Calculated properties

Sc₃TaN₄ (space group P6₃/mmc, No. 194) was studied in r²SCAN+rVV10, where its cell volume per atom equals 10.9 Å³/atom.
K₂AgNbS₄ (space group Fddd, No. 70) was studied in DFT-r2SCAN, where its formation energy per atom equals -1.19 eV per atom.
The (221) surface plane of filled β-Mn-type Mo₃Pt₂N was studied in DFT-r2SCAN, where its surface formation energy equals 2.57 J/m².
CoHPO₃·H₂O (space group Pca2₁, No. 29) was studied in r²SCAN+rVV10, where its cell volume per atom equals 9.7 Å³/atom. Measurements on CoHPO3·H2O (Pca21) find a volume of 10.02 Å³/atom (diffraction).
Within r²SCAN+rVV10, the (103̄) surface plane of ZrSe₃ (space group P2₁/m, No. 11) is found to have a surface formation energy of 0.33 J/m².
The (110) surface plane of AlTa₂O₆ (space group P4₂/mnm, No. 136) (against: water) was studied in band alignment (HSE06, as a correction to r²SCAN), where its HER driving force of conduction-band electrons at pH 7 from HSE06 equals 0.84 eV, its E(O₂/H₂O) − EV (HSE06, pH 7) equals -0.60 eV and its limiting driving force for water splitting at pH 7 (HSE06) equals -0.60 eV.
Tl₄SnTe₃ (space group I4/mcm, No. 140) was studied in DFT-HSE06, where its calculated bandgap energy equals 0.22 eV.
Within RPBE, the (110) surface plane of Co₂FeGa (space group Fm3̄m, No. 225) is found to have an Ead of N using RPBE of -0.48 eV.
Within r²SCAN+rVV10, Sc3Sb2Se (space group Immm) is found to have a bulk elastic modulus of 77 GPa.
Within DFT-r2SCAN, the (111) surface plane of Y₄Pd₁₂P (space group Im3̄m, No. 229) is found to have a surface formation energy of 1.38 J/m².
Within r²SCAN+rVV10, FeRh₂Te₄ (space group C2/m, No. 12) is found to have a formation energy per atom of -0.25 eV per atom.
The (112̄6) surface plane of Fe₆Co (space group R3̄m, No. 166) was studied in DFT-r2SCAN, where its surface formation energy equals 2.70 J/m².
Within DFT-HSE06, Sr3Hf2O7 (space group Ccce) is found to have a calculated Eg (direct) of 5.73 eV.
Within DFT-r2SCAN, TiRh₂Cu (space group P4/mmm, No. 123) is found to have a Fermi velocity (RMS average) of 4.19 10⁵ m/s, a plasma frequency along the a axis of 4.09 eV, a plasma frequency ωp along b of 4.09 eV and a c-axis plasma frequency of 3.85 eV.
Within DFT-r2SCAN, Ti5MnCo6 (space group Immm) is found to have a formation energy per atom of -0.41 eV per atom.
Ti4C3N (space group Pm-3m) was studied in r²SCAN, for its lowest face, where its specific surface energy equals 1.67 J/m² and its workfunction ϕ equals 3.87 eV.